First-principles data

La3Ag2Zn in P4/mmm
functional: PBEsol
volume: 26.0 Å³/atom

orthorhombic CsRb₃Br₄F₄ in Amm2
functional: r2SCAN
volume: 27.9 Å³/atom

tetragonal MoAlSb in I4mm
functional: r2SCAN
volume: 17.1 Å³/atom

cubic Sc₆Ga₂O in Fm3̄m
functional: SCAN+rVV10
volume: 18.4 Å³/atom

tetragonal Hf₆FeNi in I4/mmm
functional: PET-OMat-S (machine-learned potential)
volume: 18.9 Å³/atom

Ta3Nb3Mo2 in R-3m
functional: PBEsol
volume: 16.9 Å³/atom

triclinic Li₃Hg₂In₃SeS₇ in P1
functional: r2SCAN
volume: 24.0 Å³/atom

rhombohedral PtNi₃ in R3̄m
functional: r2SCAN+rVV10
volume: 11.8 Å³/atom

tetragonal Mg₅Pd₄Sn in P4/mmm
functional: r2SCAN
volume: 17.3 Å³/atom

trigonal BaTiP₂O₈ in P3̄
functional: r2SCAN
volume: 13.5 Å³/atom

orthorhombic Pb₂SnS₃ in Imm2
functional: HSE06
volume: 26.2 Å³/atom

cubic ordered Mg₁.₅Cd₀.₅Ge in Pn3̄m
functional: r2SCAN
volume: 21.8 Å³/atom

rhombohedral Mg₄Au₂Sn in R3̄m
functional: PBEsol
volume: 20.6 Å³/atom

tetragonal diiron boride in I4/mcm
functional: PET-OMat-S (machine-learned potential)
volume: 9.0 Å³/atom
observed: volume = 9.24 Å³/atom (diffraction)

monoclinic PbCdSn₂SeS₃ in Cm
functional: PET-MAD-S 1.6 (machine-learned potential)
volume: 25.0 Å³/atom

tetragonal NbAu₄Ag in P4/mmm
functional: r2SCAN
volume: 17.5 Å³/atom

monoclinic YAgSTe in P2₁
functional: PBEsol
volume: 24.5 Å³/atom

monoclinic Pb₂HgS₂I₂ in C2/m
functional: r2SCAN
volume: 33.4 Å³/atom

tetragonal YAu₂Al₂ in I4/mmm
functional: r2SCAN+D3(BJ)
volume: 19.3 Å³/atom

MnP-type palladium monosilicide
functional: PET-OMat-S (machine-learned potential)
volume: 15.1 Å³/atom
observed: volume = 14.65 Å³/atom (diffraction)

orthorhombic Cu₂LaSbO₂SSe in Imm2
functional: SevenNet-l3i5+D3(BJ) (machine-learned potential)
volume: 16.2 Å³/atom

triclinic ordered PbSe₀.₂₅Te₀.₇₅ in P1̄
functional: GFN1-xTB (tight binding)
volume: 28.9 Å³/atom

monoclinic In₂TaNbO₈ in P2
functional: SevenNet-0 (machine-learned potential)
volume: 12.6 Å³/atom

monoclinic Rb₂Li₂Zn₂TeS₃ in C2
functional: r2SCAN
volume: 23.9 Å³/atom

orthorhombic PdAu₅InSb in Amm2
functional: r2SCAN
volume: 18.5 Å³/atom

tetragonal TiV₂Cr in P4/mmm
functional: r2SCAN
volume: 13.7 Å³/atom

monoclinic Mo₂SSe₂Te in Cm
functional: HSE06+D3
volume: 21.0 Å³/atom

tetragonal Sn₄SbAs₂ in I4̄2m
functional: r2SCAN+D3(BJ)
volume: 29.8 Å³/atom

orthorhombic Be₂Hf in Cmmm
functional: HSE06
volume: 13.1 Å³/atom

rhombohedral CaSnN₂ in R3̄m
functional: PBEsol
volume: 13.0 Å³/atom

Ca2LaInS4 in P2/m
functional: MS1
volume: 26.0 Å³/atom

LiSn3BiTe5 in R3m
functional: HSE06
volume: 31.5 Å³/atom